## orthorhombic Na$_{3}$AlAs$_{2}$ [Ibam]
r2SCAN+D3(BJ)-ATM results
static dielectric constant κ: 13.8

## tetragonal Rb$_{2}$Ca$_{2}$SbBi [P4mm], on the lattice of K2Ca2SbBi
PBEsol results
static dielectric constant κ: 11.2

## hexagonal BaHgO$_{2}$ [P6$_{3}$/mmc]
r²SCAN results
static dielectric constant κ: 7.9

## Na2RaSnSe4 [I-42m]
r²SCAN results
static dielectric constant κ: 10.1

## CsMgN3O6 [R3]
r²SCAN results
static dielectric constant κ: 6.1

## rhombohedral Li$_{2}$ScO$_{6}$I [R-3], at 8 GPa
PBEsol results
static dielectric constant κ: 17.8

## monoclinic CaZnP [C2/m]
PBEsol results
remark: doubtful
static dielectric constant κ: 18.8

## AlN [F-43m]
PBEsol results
static dielectric constant κ: 8.5
experiment: AlN (F-43m): static permittivity = 8.07 (film, from the ellipsometric dielectric function)

## tetragonal CsRbCaH$_{4}$ [I4mm], +4.5% shear strain between [100] and [001]
r2SCAN+D4 results
static dielectric constant κ: 8.2

## Ruddlesden–Popper Sr3Ti2O7 [I4/mmm], -1.6% biaxial strain in the (001) plane
r2SCAN+D3(BJ)-ATM results
static dielectric constant κ: 54.2
experiment: unstrained Sr3Ti2O7 (Ruddlesden-Popper n=2, I4/mmm): static permittivity = 57.9 (ceramic, 300 K, dielectric measurement)

## monoclinic CsRb$_{5}$Au$_{2}$Br$_{4}$ [C2/m], -0.5% biaxial strain in the (001) plane
PBEsol results
static dielectric constant κ: 5.8

## tetragonal LuHfTaO$_{6}$ [P4$_{2}$nm]
r²SCAN results
static dielectric constant κ: 27.8

## tetragonal PTO [P4mm]
PBEsol results
remark: doubtful: two programs disagree under PBEsol
static dielectric constant κ: 62.1
experiment: static permittivity = 200 (tetragonal perovskite, 298 K)

## rhombohedral LiZnSH [R-3m]
r²SCAN results
static dielectric constant κ: 21.8

## tetragonal Ca$_{4}$BaTe$_{5}$ [I4/mmm], on the lattice of Ca4PbTe5
r²SCAN results
static dielectric constant κ: 11.9

## tetragonal TaPO$_{5}$ [P4/nmm], at 20 GPa
PBEsol results
static dielectric constant κ: 14.3

## tetragonal MgCdSn$_{2}$P$_{4}$ [I-4]
PBEsol results
remark: doubtful
static dielectric constant κ: 13.5

## rhombohedral ScGaZnO$_{4}$ [R3m]
PBEsol results
static dielectric constant κ: 16.0

## tetragonal Ga$_{2}$SiS [I-42d], +2% uniaxial strain along [100]
PBEsol results
remark: doubtful
static dielectric constant κ: 15.9

## rhombohedral sodium gallate [R-3m], +3% biaxial strain in the (0001) plane
PBEsol results
static dielectric constant κ: 12.9

## chalcopyrite-type CuPN$_{2}$, -0.8% biaxial strain in the (110) plane
r²SCAN results
static dielectric constant κ: 10.2

## trigonal Th$_{2}$NAsO [P3m1], +1.5% biaxial strain in the (0001) plane
r2SCAN+D3(BJ)-ATM results
static dielectric constant κ: 25.6

## monoclinic Na$_{2}$CuGaF$_{6}$ [C2/m]
r2SCAN+D4 results
static dielectric constant κ: 5.1

## orthorhombic K$_{2}$PtS$_{2}$ [Immm]
r²SCAN results
static dielectric constant κ: 8.4

## monoclinic SrZnAs [C2/m]
PBEsol results
remark: doubtful
static dielectric constant κ: 20.1

## rhombohedral K$_{2}$LiSb [R3m]
PBEsol results
remark: doubtful
static dielectric constant κ: 11.9

## monoclinic potassium hydrogen sulfide [P2$_{1}$/m], +2.4% biaxial strain in the (001) plane
r2SCAN+D3(BJ) results
static dielectric constant κ: 6.0

## tetragonal titanium orthosilicate [I4$_{1}$/a], on the lattice of ZrSiO4
r²SCAN results
static dielectric constant κ: 36.5
experiment: Ti0.5Si0.5O2 (alloy): static permittivity = 23 (sol-gel film calcined at 600 C, 0.5 kHz to 13 MHz, approximate)

## tetragonal Rb$_{2}$NaZrOF$_{5}$ [I4mm]
PBEsol results
static dielectric constant κ: 9.8

## K2ZnO2 [Ibam]
PBEsol results
static dielectric constant κ: 14.7

## Cs2NaAlBr6 [Fm-3m]
PBEsol results
static dielectric constant κ: 8.4

## orthorhombic TiSi$_{3}$C$_{4}$ [Pmm2], +0.5% biaxial strain in the (001) plane
PBEsol results
static dielectric constant κ: 15.1